Computed values

At the r2SCAN+rVV10 level, RuTeCl in P-1 shows a volume of 22.1 A^3/atom.
At the MACE-MPA-0 (machine-learned potential) level, Ba$_{2}$Si$_{3}$O$_{8}$ (dibarium trisilicate) in C2/m shows a volume of 14.2 A^3/atom. In experiments on Ba2Si3O8 (P21), the volume is 15.67 Å³/atom (diffraction).
At the hybrid DFT (HSE06) level, Y$_{3}$Co$_{2}$Sn$_{4}$ in P-6 shows a volume of 21.3 A^3/atom.
According to hybrid DFT (HSE06), rock-salt InSe in Fm-3m (at 1.5 GPa) has a volume of 24.4 A^3/atom.
At the DFT-PBEsol level, Y$_{2}$Zr$_{2}$S$_{7}$ in Fd-3m shows a volume of 22.8 A^3/atom.
According to rev-vdW-DF2, HfTaTeSSe2 in C2/m (-0.8% biaxial strain in the (010) plane) has a volume of 23.8 A^3/atom.
According to PET-MAD-S 1.6 (machine-learned potential), Rh$_{7}$Ag in Fm-3m (biaxially strained by +2.4% in the (001) plane) has a volume of 14.4 A^3/atom.
At the DFT (LDA) level, MgCr$_{5}$Te$_{8}$ in F-43m shows a volume of 25.3 A^3/atom.
According to r2SCAN+rVV10, anatase-type stannic oxide has a volume of 13.5 A^3/atom. When SnO2 (P42/mnm) is measured, the volume is 11.92 Å³/atom (diffraction).
At the DFT (LDA) level, Al$_{3}$N$_{2}$Sb in Immm (remark: doubtful: it relaxed to a cell whose proportions differ from the given one's by over 8%) shows a volume of 13.9 A^3/atom.
According to DFT-PBEsol, Cr$_{2}$Ru$_{3}$Rh$_{3}$Zn$_{4}$ in Pmmm has a volume of 13.0 A^3/atom.
At the rev-vdW-DF2 level, Mg2ZrTiIr2Zn2 in P-4m2 shows a volume of 16.0 A^3/atom.
At the hybrid DFT (HSE06) level, wurtz-kesterite Ag$_{2}$ZnSiS$_{4}$ (at 3 GPa) shows a volume of 20.2 A^3/atom.
At the GFN1-xTB (tight binding) level, zinc-blende beryllium telluride (-1.2% uniaxial deformation along [110]) shows a volume of 21.3 A^3/atom.
According to DFT-PBEsol, Ca$_{2}$USb$_{2}$O$_{10}$ in C2/m has a volume of 14.0 A^3/atom.
At the BEEF-vdW level, Ca$_{6}$Cd$_{2}$N in Fm-3m shows a volume of 29.6 A^3/atom.
At the PET-OMat-S (machine-learned potential) level, HfCrAl$_{6}$ in P4/mmm shows a volume of 15.9 A^3/atom.
At the HSE12+SOC level, MgCa in Pm-3m shows a volume of 31.7 A^3/atom.
According to DFT (r2SCAN), SrHOF in P63mc has a volume of 13.3 A^3/atom.
At the rVV10 level, C$_{8}$H$_{20}$AuF$_{6}$N$_{4}$P in C2/m (at 4 GPa) shows a volume of 7.9 A^3/atom. As measured, C8H20AuF6N4P (C2/m) at ambient pressure has a volume of 9.40 Å³/atom (90 K, diffraction).
At the DFT (r2SCAN) level, Co$_{7}$Ag in P-6m2 shows a volume of 11.5 A^3/atom.
According to SCAN+rVV10, Al (aluminum) in P6/mmm has a volume of 16.9 A^3/atom. In experiments on Al (Fm-3m), the volume is 16.41 Å³/atom (diffraction).
At the DFT (r2SCAN) level, Pd$_{2}$Se$_{3}$ in R-3 shows a volume of 20.9 A^3/atom.
At the HSEsol level, Ta6Ni7 in R-3m shows a volume of 13.3 A^3/atom.
According to DFT-PBEsol, Ti2Al3Pt3 in R-3m has a volume of 15.0 A^3/atom.
At the DFT-PBEsol level, Ba$_{4}$Zn$_{2}$PNAs$_{2}$ in Pm (biaxially strained by -1.5% in the (001) plane) shows a volume of 27.3 A^3/atom.
At the DFT-PBEsol level, PuRh$_{3}$ in Pm-3m shows a volume of 15.2 A^3/atom. Experimentally, it has a volume of 16.11 Å³/atom (diffraction).
According to LAK, Cs$_{2}$TlCl$_{5}$ in I4mm (-0.75% uniaxial deformation along [110]) has a volume of 36.2 A^3/atom. In the lab, unstrained Cs2TlCl5 (Pnma) shows a volume of 32.49 Å³/atom (diffraction).
According to DFT-PBEsol, Ti3VO8 in Pm has a volume of 16.3 A^3/atom.
At the SevenNet-l3i5 (machine-learned potential) level, NiPtAg$_{4}$Cu$_{10}$ in Pm shows a volume of 13.7 A^3/atom.
At the DFT (r2SCAN) level, Ta$_{4}$VWMn$_{2}$ in P4/mmm (biaxially strained by +1% in the (001) plane) shows a volume of 15.5 A^3/atom.
According to DFT-PBEsol, Zr$_{4}$Ir$_{4}$Si$_{3}$Ge in Pm has a volume of 16.0 A^3/atom.